* WMo3N4 in P63mc, at 2.5 GPa: r2SCAN relative volume variation -0.684 %
* TbAs in I4/mmm, No. 139, on the lattice of TbP: r2SCAN (remark: doubtful) average DOS within approximately ±0.4 eV of the Fermi level 0.304 states/eV per atom
* defect stannite In₂ZnSe₄ in I4̄2m, No. 121: PBEsol calculated VBM–CBM gap 0.81 eV [measured: In2ZnSe4 (I-42m): band gap 1.82 eV (film, 293 K, optical absorption)]
* cubic perovskite TiSrO₃, at 7.5 GPa: PW91 atomic volume 11.7 Å^3/atom [measured: TiSrO3 (Pm-3m) at ambient pressure: volume 11.91 Å³/atom (diffraction)]
* AlGaYN₃ in Imm2, No. 44: PET-OMat-S (machine-learned potential) formation enthalpy -0.86 eV/atom
* cubic MgRbF₃: r2SCAN atomic volume 13.4 Å^3/atom
* AlIn₅P₆ in Immm, No. 71: PET-OMat-S (machine-learned potential) (remark: without LO-TO splitting) highest phonon wavenumber at q = 0 (without LO–TO splitting) 407 cm-1
* NbTa₂HfN₄ in Cmmm, No. 65, at 6 GPa: PBE maximum distance from Nb to its first-shell neighbors 2.226 Å, relative volume variation -1.856 %
* ZnTe, +1.5% biaxial strain in the (001) plane: bond-order (force field) atomic volume 27.7 Å^3/atom [measured: unstrained ZnTe (F-43m): volume 28.08 Å³/atom (diffraction)]
* SiGe₂N₄ in P2₁/m, No. 11: HSE06@PBE calculated VBM–CBM gap 4.45 eV
* Ni₂CoSi₆ in I4/mmm, No. 139, +1% biaxial strain in the (110) plane: PBE average DOS within approximately ±0.2 eV of the Fermi level 0.170 states/eV per atom, strain energy per atom 1.541 meV/atom, ⟨σ∥⟩ (tension positive) 1.858 GPa
* ordered Hg₀.₃₇₅Zn₀.₆₂₅S in Pm, No. 6, +3% uniaxial strain along [010]: PBE CBM effective mass 0.13 m0
* Al₃PAs₂ in P3m1, No. 156: PBE hole eff. mass (directional harmonic avg.) 0.291 m0
* Pd₄Se in P4̄2₁c, No. 114, +0.5% uniaxial strain along [001]: rSCAN average DOS within approximately ±0.2 eV of the Fermi level 0.463 states/eV per atom
* CoB in Pnma, No. 62, +0.8% biaxial strain in the (001) plane: LDA (remark: doubtful) average DOS within approximately ±0.2 eV of the Fermi level 0.175 states/eV per atom
* Tl3NbS2Se2 in Fmm2: PBEsol hole eff. mass (directional harmonic avg.) 0.485 m0